DFT results

At the DFT-LDA level, Pt8Ti [I4/mmm, tetragonal] (+1% uniaxial strain along [001]) shows a DOS near E_F (about ±0.2 eV) of 0.941 states/eV per atom.

At the BEEF-vdW level, In2VF6 [C2/m] (spins ferromagnetic) (remark: doubtful: it includes the strain energy of another functional's geometry) shows a formation energy of -2.48 eV per atom.

At the TASK level, GaAlS2Te [Pmm2, orthorhombic] shows a calculated band gap of 3.23 eV.

According to HSE06 hybrid DFT, Ag6SrAs2 [P4/mmm, tetragonal] (at 3 GPa) has a calculated band gap of 0.00 eV.

According to optB88-vdW, Na4CdAs2 [R-3m] (+1.2% biaxial strain in the (0001) plane) (remark: doubtful: the differences between the cells may be largely numerical noise or rounding) has a conduction-band effective mass of 0.14 m₀.

At the MACE-MPA-0 (machine-learned potential) level, Ga2Co4FeMn [P4/mmm, tetragonal] shows a formation energy of -0.24 eV per atom.

At the LDA (VWN) level, TiCo [Pm-3m] (-2.4% uniaxial strain along [111]) shows a DOS near E_F (about ±0.2 eV) of 1.340 states/eV per atom and a mean Fermi velocity ⟨v_F⟩ of 3.300 10⁵ m/s.

At the DFT (PBEsol) level, CdP2 [Pna21] (+2% biaxial strain in the (100) plane, other dimensions held) shows a calculated band gap of 1.36 eV. As measured, unstrained CdP2 (P43212) has a band gap of 2.06 eV (single crystal, 300 K).

At the SevenNet-l3i5+D3(BJ) (machine-learned potential) level, CBrF3 [Cmc21, orthorhombic] shows a formation energy of -1.41 eV per atom.

According to DFT (PBEsol), Ru3GaC [Pm-3m] (on the lattice of Co3GaC) has a K_0 of 704 GPa.

At the PET-OMat-S (machine-learned potential) level, Zn4Ag3CuLi [Imm2, orthorhombic] (+1.5% biaxial strain in the (010) plane) shows an average volume per atom of 15.6 A^3/atom.

According to PET-OMAD-S (machine-learned potential), MgAgPt3Si [R3m] has an average volume per atom of 15.8 A^3/atom.